Task: estimate the PBEsol result for MnCo<sub>3</sub> [Pm-3m].
Answer: atomic volume 10.2 A^3/atom

Q: What does PBE give for ErCo4B [P6/mmm]?
A: The atomic volume is 12.2 A^3/atom.

Task: estimate the LDA result for magnesium metasilicate [C2/m].
Answer: atomic volume 9.7 A^3/atom
Experimentally, MgSiO3 (Pbca) has a volume of 10.43 Å³/atom (diffraction).

Q: What does PET-OMAD-S (machine-learned potential) give for Ta<sub>2</sub>NbW<sub>2</sub>C<sub>5</sub> [R-3m] (under 10 GPa)?
A: The atomic volume is 10.4 A^3/atom.

Task: estimate the LDA result for Li6In5Al [P3m1].
Answer: atomic volume 18.1 A^3/atom

Q: What does non-SCC DFTB (tight binding) give for keatite (silica) [P4<sub>3</sub>2<sub>1</sub>2]?
A: The atomic volume is 13.4 A^3/atom.
In experiments on it, the volume is 13.34 Å³/atom (diffraction).

Q: What does r2SCAN+rVV10 give for TiSn2Se6 [C2/m] (-1.5% uniaxial strain along [010])?
A: The atomic volume is 25.1 A^3/atom.

Task: estimate the LDA result for SnOS [P4/nmm].
Answer: atomic volume 15.3 A^3/atom